First-principles data

According to DFT (r2SCAN), PtAcBa2 (space group P4/nmm) has a V/N of 48.3 Å^3/atom.

According to r2SCAN+U, VAlO4 (space group C2/m) has a G-modulus of 88 GPa and an E of 226 GPa.

According to r2SCAN+rVV10, double perovskite ReBa2LiO6 (space group Fm-3m) has a G-modulus of 52 GPa and an E of 133 GPa.

At the DFT (r2SCAN) level, Co2Fe15Nd2 (space group R-3m) shows a mass per unit volume of 7.74 g/cc, a decomposition energy (negative if stable) of 111 meV/atom and a total DOS at the Fermi energy of 0.64 per eV per atom.

At the r2SCAN+rVV10 level, SnBa4S5 (space group I4) shows a mass per unit volume of 4.39 g/cc, a decomposition energy (negative if stable) of 41 meV/atom and an E_coh of 4.82 eV per atom.

At the DFT (r2SCAN) level, Ga3Fe5Ge2 (space group Cmcm) shows a total magnetic moment per atom of 0.00 μ_B/atom.

According to hybrid DFT (HSE06), Ta2SrO6 (space group Pnma) has a calculated E_gap of 4.86 eV. In experiments on Ta2SrO6 (Pnma), the band gap is 4.4 eV (powder, diffuse-reflection absorption spectroscopy).

According to hybrid DFT (HSE06), 4H-SnS2 (space group P6_3mc) has a calculated minimum vertical gap between the valence and conduction bands of 2.27 eV. Experiment gives SnS2 (CdI2 type (C6), P-3m1) a smallest direct gap of 2.88 eV (direct transition, optical absorption).

At the r2SCAN+rVV10 level, Ag16CuIn15Te24Se8 (space group P1) shows a V/N of 31.5 Å^3/atom.

According to r2SCAN+rVV10, BaLa2MgO5 (space group Immm) has an E_f of -3.37 eV per atom.

At the r2SCAN+rVV10 level, TaSr2O3N (space group Immm) shows a mass per unit volume of 6.81 g/cc, a decomposition energy (negative if stable) of 45 meV/atom and an E_coh of 6.46 eV per atom.

At the r2SCAN+rVV10 level, WC-type ZrS (space group P-6m2) shows an incompressibility of 151 GPa.

According to DFT (r2SCAN), a Fe3Si2(02-21) slab (space group R-3m) has a work function φ of 4.74 eV.

At the RPA, on RPBE's structures level, a NaCl-type BiSc(1 0 0) slab (sites: 1) shows a ΔE_H* (RPA) of 0.69 eV, a ΔE_S* (RPA) of -1.09 eV and a hydrogen adsorption energy minus sulfur adsorption energy within the random-phase approximation (RPA) of 1.78 eV.

At the an estimate of Ce³⁺'s light (r2SCAN+U ΔSCF and a learned potential's force constants, scaled to measurement) level, LiSrGaN2 (space group C2/m) shows a predicted energy of the 5d–4f luminescence of Ce³⁺ of 2.10 eV.

At the DFT (r2SCAN) level, Ru3TiBa4O12 (space group R-3m) shows an E_f of -2.40 eV per atom.

At the DFT (r2SCAN) level, Cu2PrGe2 (space group I4/mmm) (remark: 4f moments left out) shows a total magnetic moment per atom of 0.00 μ_B/atom.

According to DFT (r2SCAN), KYP2O7 (space group Cmcm) has an E_f of -2.90 eV per atom.

According to DFT (r2SCAN), a RhSr2O3(0 0 1) slab (space group Immm) has a VBM depth below vacuum of 2.40 eV.

At the r2SCAN+U level, CrRbF4 (space group Pbcm) shows an E_f of -3.10 eV per atom.

At the DFT (r2SCAN) level, ZrCaO3 (space group R3c) shows an incompressibility of 156 GPa. Experimentally, ZrCaO3 (Pnma) has a bulk modulus of 154 GPa.

According to DFT (r2SCAN), Cu3As (space group Pmmn) has an incompressibility of 131 GPa.

According to r2SCAN+rVV10, a FeUB4(0 4 1) slab (space group Pbam) has a γ_surf of 2.75 J/m2.

According to DFT (r2SCAN), CdNi6Sb (space group Fm-3m) has an E_f of 0.02 eV per atom.